Relaxed structures from a DFT study of Ag on Si's site in Si3N4 (P63/m)

They can include metastable forms and reference structures, such as a clean host or a free molecule. Learned potentials proposed many of the starting structures, and made any amorphous part.

A periodic cell (AgN48Si35, charge -3), relaxed in DD-RSH-CAM:
84
Lattice="3.8028 -6.5866 5.8122 -7.6055 0 5.8122 -3.8028 -6.5866 -5.8122" pbc="T T T"
N -2.819 -8.717 -2.183
N -2.386 -4.587 -2.184
N -6.286 -6.459 -2.142
N -1.32 -10.95 -1.096
N -8.979 -6.818 -0.757
Si -3.57 -9.3 -0.722
N -5.176 -8.579 -0.723
N -1.471 -6.764 -0.736
Si -6.161 -5.434 -0.748
Si -1.581 -5.054 -0.734
N -1.378 -1.956 -0.737
N -4.734 -4.47 -0.639
Ag -0.289 -10.725 0.736
N -7.595 -8.768 0.698
N -2.808 -8.743 0.726
N 0.038 -8.507 0.747
Si -6 -8.102 0.729
Si -8.972 -7.713 0.727
Si -1.371 -7.721 0.732
N -6.177 -6.378 0.735
N -2.366 -4.58 0.747
N -3.795 -2.205 0.739
Si -2.215 -1.494 0.718
Si -3.961 -3.926 0.757
N -3.889 -10.998 2.142
Si -2.499 -12.03 2.231
Si -3.583 -9.295 2.173
N -5.181 -8.562 2.183
N -8.974 -6.812 2.206
N -1.485 -6.766 2.203
Si -6.179 -5.44 2.192
Si -9.118 -5.07 2.177
Si -1.558 -5.061 2.196
N -4.769 -4.44 2.187
N 0.029 -4.375 2.196
Si -7.39 -2.681 2.186
Si 0.213 -2.656 2.184
N -1.381 -1.972 2.171
N -7.514 -4.39 2.271
N -1.307 -10.988 2.566
N -6.237 -11.225 3.634
Si -7.835 -10.494 3.614
N -7.596 -8.772 3.622
N -2.817 -8.721 3.626
Si -6.008 -8.116 3.65
Si 1.56 -8.132 3.6
Si -1.388 -7.756 3.617
N -6.159 -6.381 3.648
N 1.309 -6.435 3.576
N -2.42 -4.611 3.639
Si -3.994 -3.918 3.619
N -6.58 -2.168 3.639
N -3.8 -2.223 3.6
Si -2.216 -1.549 3.642
Si -5.169 -1.17 3.625
Si -0.218 -10.528 3.664
N -0.017 -8.803 3.676
Si -8.984 -7.748 3.653
N -3.707 -10.976 4.984
Si 1.313 -5.441 5.025
N -4.815 -4.367 5.047
Si -5.312 -11.661 5.075
Si -3.59 -9.266 5.07
N -5.153 -8.543 5.088
N -1.433 -6.815 5.087
Si -6.194 -5.41 5.089
Si -1.624 -5.092 5.094
N -7.586 -4.378 5.106
N -0.077 -4.412 5.096
Si -7.397 -2.658 5.087
N -5.868 -11.233 6.531
N -2.777 -8.787 6.537
Si -6.019 -8.06 6.54
Si -1.381 -7.765 6.532
N 1.364 -6.377 6.532
N -6.052 -6.302 6.531
N -2.474 -4.653 6.523
Si -4.015 -3.892 6.502
N -6.587 -2.147 6.539
N -4.794 -4.368 7.924
N -5.146 -8.54 7.993
N -1.428 -6.815 7.979
Si -6.171 -5.404 7.995
Si -1.647 -5.084 7.987

A periodic cell (AgN48Si35, charge -1), relaxed in DD-RSH-CAM:
84
Lattice="3.8028 -6.5866 5.8122 -7.6055 0 5.8122 -3.8028 -6.5866 -5.8122" pbc="T T T"
N -2.808 -8.74 -2.185
N -2.372 -4.55 -2.163
N -6.351 -6.457 -2.115
Si -4.013 -4.026 -2.129
N -1.178 -11.003 -0.909
N -1.512 -6.732 -0.765
Si -3.577 -9.302 -0.736
N -5.165 -8.565 -0.712
N -9.041 -6.78 -0.726
Si -6.25 -5.458 -0.709
Si -1.58 -5.018 -0.724
N -4.81 -4.478 -0.668
N -1.403 -1.972 -0.748
N 0.075 -8.435 0.501
N -7.613 -8.769 0.707
N -2.732 -8.791 0.732
Si -6.019 -8.109 0.731
Si -8.998 -7.719 0.727
Si -1.41 -7.638 0.684
N -2.404 -4.583 0.743
Si -4.009 -3.932 0.748
N -3.82 -2.217 0.706
Si -2.234 -1.526 0.713
N -6.212 -6.39 0.754
Ag -0.381 -10.236 0.998
Si -2.505 -12.124 2.216
Si -5.423 -11.656 2.189
N -3.824 -10.995 2.169
Si -3.597 -9.286 2.176
N -5.171 -8.554 2.176
N -9.017 -6.779 2.182
N -1.457 -6.773 2.179
Si -6.216 -5.436 2.198
Si 1.402 -5.403 2.193
Si -9.17 -5.042 2.185
Si -1.581 -5.045 2.194
N -7.565 -4.385 2.229
N -4.803 -4.436 2.19
N 0.006 -4.375 2.191
Si -7.391 -2.675 2.181
Si 0.197 -2.656 2.179
N -1.399 -1.969 2.179
N -1.019 -11.399 2.429
N -6.238 -11.183 3.636
Si -7.851 -10.493 3.642
N -0.04 -8.859 3.551
N -7.615 -8.765 3.603
N -2.776 -8.795 3.614
Si -6.023 -8.106 3.634
Si 1.557 -8.137 3.591
Si -1.39 -7.765 3.607
Si -9.001 -7.729 3.622
N -6.195 -6.376 3.65
N 1.314 -6.428 3.594
N -2.43 -4.612 3.64
Si -4.012 -3.916 3.629
N -6.593 -2.159 3.634
N -3.82 -2.215 3.62
Si -5.184 -1.145 3.64
Si -2.231 -1.554 3.652
Si -5.415 -11.624 5.109
N -3.792 -10.98 5.066
Si -3.578 -9.278 5.075
N -5.121 -8.515 5.056
N -1.434 -6.82 5.067
Si -6.207 -5.396 5.083
Si 1.347 -5.447 5.053
Si -1.615 -5.088 5.092
N -7.591 -4.368 5.106
N -4.814 -4.384 5.07
N -0.047 -4.412 5.095
Si -7.407 -2.649 5.082
N -2.781 -8.779 6.536
Si -5.923 -8.012 6.496
Si -1.388 -7.753 6.531
N 1.328 -6.411 6.522
N -6.105 -6.3 6.536
N -2.449 -4.633 6.537
Si -4.018 -3.9 6.53
N -6.607 -2.149 6.538
N -6.083 -11.12 6.574
N -5.16 -8.528 7.968
N -1.425 -6.8 7.984
N -4.814 -4.384 7.964

A periodic cell (AgN48Si35, net moment 1 μB), relaxed in DD-RSH-CAM with forces of up to 0.16 eV/Å left:
84
Lattice="3.8028 -6.5866 5.8122 -7.6055 0 5.8122 -3.8028 -6.5866 -5.8122" pbc="T T T"
N -2.797 -8.763 -2.172
N -2.379 -4.577 -2.171
N -6.32 -6.452 -2.118
Si -4.01 -3.99 -2.143
N -1.11 -11.155 -0.966
Si -3.6 -9.291 -0.729
N -5.177 -8.57 -0.713
N -9.021 -6.813 -0.739
N -1.472 -6.751 -0.748
Si -6.208 -5.456 -0.715
Si -1.573 -5.022 -0.722
N -4.788 -4.461 -0.674
N -1.392 -1.967 -0.743
N 0.057 -8.424 0.616
N -7.603 -8.773 0.733
N -2.768 -8.783 0.729
Si -6.013 -8.106 0.734
Si -8.988 -7.734 0.727
Si -1.476 -7.627 0.719
N -6.197 -6.387 0.749
N -2.394 -4.587 0.74
Si -3.996 -3.929 0.745
N -3.808 -2.216 0.703
Si -2.224 -1.532 0.722
Ag -0.329 -10.416 0.79
Si -2.494 -12.103 2.229
Si -5.408 -11.67 2.164
N -3.827 -11 2.165
Si -3.598 -9.294 2.185
N -5.176 -8.559 2.186
N -9.007 -6.813 2.199
N -1.468 -6.764 2.196
Si -6.197 -5.436 2.19
Si 1.41 -5.385 2.19
Si -9.141 -5.087 2.213
Si -1.574 -5.034 2.196
N -7.563 -4.393 2.219
N -4.794 -4.432 2.186
N 0.015 -4.373 2.189
Si -7.387 -2.68 2.179
Si 0.205 -2.656 2.179
N -1.386 -1.972 2.183
N -1.076 -11.272 2.432
N -0.024 -8.83 3.534
N -6.203 -11.198 3.622
Si -7.789 -10.505 3.603
N -2.784 -8.783 3.623
Si -6.001 -8.091 3.641
Si 1.567 -8.129 3.604
Si -9.001 -7.751 3.644
Si -1.394 -7.761 3.617
N -6.186 -6.369 3.649
N 1.316 -6.418 3.589
N -2.418 -4.603 3.639
Si -4 -3.912 3.622
N -6.592 -2.168 3.628
N -3.81 -2.215 3.611
Si -2.228 -1.55 3.648
Si -5.179 -1.167 3.623
N -7.598 -8.776 3.704
Si -5.341 -11.677 5.053
N -3.763 -10.982 5.057
Si -3.576 -9.274 5.08
N -5.135 -8.513 5.078
N -1.418 -6.816 5.072
Si 1.305 -5.493 5.068
Si -6.192 -5.379 5.076
Si -1.611 -5.086 5.086
N -7.588 -4.369 5.098
N -4.807 -4.367 5.062
N -0.034 -4.41 5.098
Si -7.4 -2.65 5.081
N -5.97 -11.159 6.54
N -2.78 -8.778 6.537
Si -5.883 -7.963 6.523
Si -1.38 -7.759 6.53
N 1.344 -6.411 6.541
N -6.061 -6.268 6.533
N -2.445 -4.638 6.529
Si -4.005 -3.899 6.518
N -6.598 -2.154 6.538
N -5.16 -8.527 7.977
N -1.418 -6.809 7.979
N -4.8 -4.37 7.968

A periodic cell (AgN48Si35, net moment 3 μB), relaxed in DD-RSH-CAM with forces of up to 0.19 eV/Å left:
84
Lattice="3.8028 -6.5866 5.8122 -7.6055 0 5.8122 -3.8028 -6.5866 -5.8122" pbc="T T T"
N -2.798 -8.755 -2.172
N -2.374 -4.573 -2.163
N -6.328 -6.454 -2.117
Si -4.008 -3.983 -2.124
N -1.111 -11.112 -0.977
Si -3.602 -9.286 -0.731
N -5.178 -8.569 -0.715
N -9.024 -6.806 -0.738
N -1.462 -6.754 -0.745
Si -6.206 -5.454 -0.714
Si -1.57 -5.023 -0.717
N -4.788 -4.455 -0.656
N -1.388 -1.966 -0.74
N 0.038 -8.492 0.572
N -7.604 -8.773 0.722
N -2.775 -8.778 0.729
Si -6.014 -8.105 0.733
Si -8.988 -7.732 0.726
Si -1.484 -7.637 0.716
N -6.197 -6.387 0.749
N -2.393 -4.592 0.746
N -3.802 -2.211 0.711
Si -2.219 -1.519 0.723
Ag -0.341 -10.432 0.791
Si -3.992 -3.925 0.755
Si -2.484 -12.089 2.237
Si -5.404 -11.669 2.164
N -3.825 -10.995 2.163
Si -3.602 -9.292 2.185
N -5.177 -8.558 2.182
N -9.009 -6.803 2.196
N -1.456 -6.775 2.192
Si -6.197 -5.435 2.188
Si 1.408 -5.393 2.188
Si -9.144 -5.079 2.216
Si -1.572 -5.043 2.197
N -7.563 -4.39 2.217
N -4.794 -4.432 2.192
N 0.015 -4.376 2.19
Si -7.384 -2.678 2.181
Si 0.205 -2.656 2.181
N -1.385 -1.966 2.184
N -1.08 -11.25 2.473
N -6.204 -11.192 3.616
Si -7.795 -10.503 3.59
N -2.783 -8.778 3.621
N -0.019 -8.824 3.553
Si -6.004 -8.093 3.634
Si 1.57 -8.126 3.612
Si -1.388 -7.762 3.623
Si -8.998 -7.749 3.637
N -6.19 -6.371 3.645
N 1.328 -6.414 3.592
N -2.416 -4.61 3.64
Si -4 -3.92 3.627
N -6.591 -2.167 3.63
N -3.812 -2.222 3.615
Si -2.231 -1.549 3.649
Si -5.177 -1.164 3.626
N -7.598 -8.774 3.666
Si -5.346 -11.668 5.05
N -3.763 -10.98 5.056
Si -3.572 -9.273 5.078
N -5.136 -8.524 5.071
N -1.414 -6.815 5.075
Si 1.322 -5.474 5.063
Si -6.199 -5.391 5.075
Si -1.605 -5.086 5.088
N -7.585 -4.372 5.102
N -4.808 -4.385 5.065
N -0.029 -4.405 5.094
Si -7.397 -2.652 5.084
N -5.979 -11.145 6.541
N -2.78 -8.775 6.537
Si -5.889 -7.999 6.518
Si -1.376 -7.757 6.533
N 1.36 -6.395 6.54
N -6.107 -6.306 6.532
N -2.44 -4.637 6.528
Si -4.003 -3.901 6.512
N -6.599 -2.152 6.54
N -4.802 -4.379 7.949
N -5.166 -8.536 7.978
N -1.416 -6.808 7.98

A periodic cell (AgN48Si35, net moment 3 μB), relaxed in HSE06 with forces of up to 0.11 eV/Å left:
84
Lattice="3.8028 -6.5866 5.8122 -7.6055 0 5.8122 -3.8028 -6.5866 -5.8122" pbc="T T T"
N -2.788 -8.757 -2.175
N -2.383 -4.568 -2.163
N -6.293 -6.439 -2.136
Si -4.003 -3.953 -2.113
N -1.129 -11.114 -0.996
Si -3.59 -9.288 -0.733
N -5.169 -8.568 -0.717
N -9.015 -6.798 -0.738
N -1.458 -6.755 -0.739
Si -6.206 -5.452 -0.716
Si -1.573 -5.026 -0.716
N -4.791 -4.452 -0.659
N -1.377 -1.965 -0.737
Ag -0.339 -10.45 0.739
N -7.604 -8.774 0.721
N -2.768 -8.783 0.728
N 0.034 -8.517 0.688
Si -6.01 -8.112 0.73
Si -8.982 -7.725 0.726
Si -1.466 -7.646 0.726
N -6.199 -6.391 0.742
N -2.397 -4.585 0.744
N -3.799 -2.203 0.723
Si -2.208 -1.524 0.725
Si -3.996 -3.918 0.758
Si -2.49 -12.079 2.218
Si -5.411 -11.66 2.16
N -3.827 -10.99 2.159
Si -3.593 -9.284 2.186
N -5.171 -8.559 2.181
N -9.01 -6.796 2.195
N -1.455 -6.765 2.196
Si -6.203 -5.443 2.186
Si 1.394 -5.413 2.18
Si -9.152 -5.068 2.213
Si -1.577 -5.034 2.196
N -7.565 -4.391 2.214
N -4.803 -4.431 2.19
N 0.014 -4.377 2.187
Si -7.372 -2.68 2.184
Si 0.217 -2.66 2.179
N -1.374 -1.969 2.183
N -1.093 -11.181 2.45
N -6.21 -11.19 3.614
Si -7.805 -10.509 3.574
N -2.779 -8.769 3.624
N -0.015 -8.813 3.609
Si -6.006 -8.106 3.635
Si 1.576 -8.135 3.615
Si -1.38 -7.751 3.628
Si -8.99 -7.744 3.64
N -6.193 -6.383 3.64
N 1.313 -6.429 3.585
N -2.424 -4.602 3.638
Si -4.009 -3.915 3.627
N -6.579 -2.169 3.634
N -3.805 -2.213 3.619
Si -2.216 -1.55 3.645
Si -5.171 -1.158 3.627
N -7.601 -8.78 3.654
Si 1.314 -5.483 5.046
Si -5.353 -11.66 5.05
N -3.764 -10.98 5.057
Si -3.569 -9.271 5.079
N -5.143 -8.539 5.077
N -1.418 -6.805 5.082
Si -6.208 -5.409 5.072
Si -1.611 -5.078 5.086
N -7.585 -4.375 5.101
N -4.817 -4.394 5.063
N -0.032 -4.405 5.091
Si -7.388 -2.655 5.086
N -6.019 -11.163 6.538
N -2.772 -8.775 6.537
Si -5.907 -8.033 6.53
Si -1.374 -7.749 6.535
N 1.378 -6.392 6.534
N -6.132 -6.33 6.527
N -2.445 -4.626 6.526
Si -4.014 -3.901 6.507
N -6.586 -2.155 6.54
N -4.812 -4.399 7.938
N -5.152 -8.546 7.988
N -1.41 -6.798 7.983

A periodic cell (AgN48Si35, charge +1, net moment 2 μB), relaxed in HSE06 with forces of up to 0.13 eV/Å left:
84
Lattice="3.8028 -6.5866 5.8122 -7.6055 0 5.8122 -3.8028 -6.5866 -5.8122" pbc="T T T"
N -2.796 -8.743 -2.169
N -2.393 -4.569 -2.163
N -6.308 -6.429 -2.15
Si -4.015 -3.954 -2.118
N -1.12 -11.126 -0.994
Si -3.603 -9.214 -0.729
N -5.189 -8.556 -0.719
N -9.036 -6.798 -0.74
N -1.455 -6.751 -0.736
Si -6.209 -5.449 -0.723
Si -1.585 -5.023 -0.714
N -4.794 -4.458 -0.661
N -1.392 -1.972 -0.735
Ag -0.32 -10.439 0.732
N -7.618 -8.769 0.721
N -2.779 -8.76 0.723
N 0.029 -8.506 0.739
Si -6.031 -8.1 0.732
Si -8.996 -7.723 0.728
Si -1.47 -7.63 0.73
N -6.217 -6.382 0.739
N -3.81 -2.206 0.721
Si -2.22 -1.537 0.725
N -2.401 -4.582 0.75
Si -4.006 -3.921 0.758
N -3.84 -10.987 2.048
Si -2.479 -12.081 2.203
Si -3.61 -9.259 2.172
N -5.188 -8.553 2.181
N -9.022 -6.793 2.194
N -1.472 -6.76 2.203
Si -6.212 -5.443 2.188
Si 1.4 -5.414 2.194
Si -9.158 -5.068 2.216
Si -1.601 -5.037 2.207
N -7.574 -4.391 2.218
N -4.812 -4.433 2.189
Si -7.382 -2.68 2.188
Si 0.206 -2.639 2.189
N -1.386 -1.968 2.187
N 0.004 -4.372 2.281
N -1.118 -11.148 2.44
N -6.206 -11.184 3.602
Si -7.809 -10.506 3.576
N -2.798 -8.772 3.615
N -0.026 -8.813 3.609
Si -6.02 -8.098 3.639
Si 1.568 -8.146 3.615
Si -1.393 -7.758 3.626
Si -8.99 -7.733 3.64
N -6.21 -6.378 3.646
N 1.296 -6.439 3.586
N -2.439 -4.593 3.643
Si -4.032 -3.907 3.626
N -6.589 -2.175 3.639
N -3.821 -2.209 3.619
Si -2.24 -1.542 3.64
Si -5.19 -1.159 3.627
N -7.612 -8.779 3.672
Si -5.358 -11.666 5.039
N -3.773 -10.979 5.012
Si 1.368 -5.521 5.045
Si -3.585 -9.266 5.076
N -5.156 -8.529 5.081
N -1.437 -6.812 5.081
Si -6.22 -5.403 5.078
Si -1.681 -5.112 5.085
N -7.599 -4.372 5.129
N -4.836 -4.383 5.061
N -0.04 -4.406 5.113
Si -7.402 -2.652 5.09
N -6.004 -11.151 6.532
N -2.786 -8.782 6.536
Si -5.907 -8.017 6.538
Si -1.388 -7.761 6.537
N 1.367 -6.403 6.531
N -6.141 -6.317 6.537
N -2.468 -4.622 6.519
Si -4.04 -3.89 6.504
N -6.6 -2.157 6.547
N -4.821 -4.391 7.941
N -5.156 -8.542 7.989
N -1.426 -6.8 7.98
Si -1.638 -5.086 7.956

A periodic cell (AgN48Si35, charge +1, net moment 4 μB), relaxed in DD-RSH-CAM with forces of up to 0.17 eV/Å left:
84
Lattice="3.8028 -6.5866 5.8122 -7.6055 0 5.8122 -3.8028 -6.5866 -5.8122" pbc="T T T"
N -2.803 -8.764 -2.168
N -2.39 -4.597 -2.169
N -6.242 -6.422 -2.149
Si -3.985 -3.933 -2.092
N -1.139 -11.146 -1.007
Si -3.62 -9.273 -0.727
N -5.19 -8.558 -0.718
N -9.001 -6.815 -0.746
N -1.46 -6.764 -0.732
Si -6.173 -5.436 -0.716
Si -1.573 -5.036 -0.707
N -4.767 -4.435 -0.653
N -1.39 -1.96 -0.744
Ag -0.26 -10.566 0.723
N -7.603 -8.771 0.734
N -2.804 -8.767 0.731
N 0.022 -8.541 0.695
Si -6.02 -8.096 0.731
Si -8.985 -7.739 0.727
Si -1.495 -7.649 0.729
N -6.188 -6.374 0.738
N -2.39 -4.588 0.746
N -3.798 -2.202 0.706
Si -2.215 -1.517 0.72
Si -3.98 -3.914 0.769
Si -2.559 -12.08 2.211
N -3.855 -10.974 2.157
Si -3.628 -9.264 2.183
N -5.203 -8.551 2.191
N -9.005 -6.82 2.207
N -1.454 -6.767 2.192
Si -6.179 -5.434 2.189
Si 1.406 -5.391 2.177
Si -9.097 -5.104 2.244
Si -1.571 -5.036 2.197
N -7.545 -4.386 2.227
N -4.788 -4.422 2.194
N 0.017 -4.375 2.189
Si -7.376 -2.672 2.181
Si 0.208 -2.659 2.177
N -1.379 -1.963 2.176
N -1.132 -11.177 2.474
N -0.02 -8.808 3.539
N -6.214 -11.212 3.622
Si -7.797 -10.504 3.569
N -2.791 -8.769 3.616
Si -6.015 -8.091 3.649
Si 1.583 -8.12 3.604
Si -1.4 -7.747 3.618
N -6.192 -6.373 3.643
N 1.335 -6.413 3.588
N -2.42 -4.602 3.635
Si -3.999 -3.907 3.628
N -6.591 -2.161 3.63
N -3.803 -2.204 3.61
Si -2.218 -1.546 3.637
Si -5.179 -1.17 3.617
N -7.611 -8.785 3.731
Si -9.01 -7.756 3.656
Si -5.296 -11.691 5.018
N -3.737 -10.973 5.032
Si -3.573 -9.26 5.079
N -5.153 -8.538 5.084
N -1.406 -6.808 5.072
Si 1.268 -5.484 5.051
Si -6.204 -5.389 5.072
Si -1.62 -5.081 5.082
N -7.594 -4.372 5.095
N -4.817 -4.373 5.059
N -0.046 -4.394 5.098
Si -7.399 -2.653 5.081
N -5.873 -11.184 6.539
N -2.776 -8.771 6.535
Si -5.903 -7.999 6.528
Si -1.374 -7.753 6.527
N 1.352 -6.386 6.537
N -6.113 -6.306 6.528
N -2.455 -4.638 6.52
Si -4.011 -3.895 6.502
N -6.599 -2.148 6.536
N -4.804 -4.377 7.94
N -5.16 -8.543 7.977
N -1.398 -6.801 7.977
Si -1.628 -5.082 7.964
